Task: estimate the N12 result for Co3Ga2In2 (No. 166).
Answer: density of electronic states g(E) within roughly 0.2 eV on either side of the Fermi level 0.861 states/eV per atom

Task: estimate the WC result for LuZrBi (No. 129).
Answer: density of electronic states g(E) within roughly 0.2 eV on either side of the Fermi level 0.827 states/eV per atom

Measurements on unstrained NiO (rhombohedrally distorted rocksalt, antiferromagnetic, Fm-3m) find an ordered moment of 1.9 μB (for Ni, 7.7 K, neutron powder diffraction).
Q: What does revTPSS give for bunsenite (nickel oxide) ((001) in-plane biaxial strain of -0.8%) (remark: not the ground state)?
A: The density of electronic states g(E) within roughly 0.2 eV on either side of the Fermi level is 0.225 states/eV per atom, the mean Fermi speed is 2.369 10⁵ m/s, the spin polarisation in the vicinity of the Fermi level is 31.72 %, the max. atomic spin moment m_s is 1.624 μB, the E(ε) − E(0) is 1.665 meV per atom and the avg. in-plane stress (+ = tension) is -3.137 GPa.

Task: estimate the MGGAC result for ordered Sn0.375Ge0.25Si0.375 (No. 156) (at a pressure of 2 GPa).
Answer: density of electronic states g(E) within roughly 0.2 eV on either side of the Fermi level 0.126 states/eV per atom